compound & symmetry & functional & cell volume per atom [Å^3/atom] & experiment \\
\hline
CaZnI & P-3m1 & r2SCAN+rVV10 & 30.7 & - \\
SrBiO2I & I4mm & DFT-HSE06 & 23.1 & SrBiO2I (Cmcm): volume 22.80 Å³/atom (diffraction) \\
Na3AgCl4 & Pm-3m & DFT-r2SCAN & 21.8 & - \\
LaSbN2 & C2/c & r2SCAN+rVV10 & 17.0 & - \\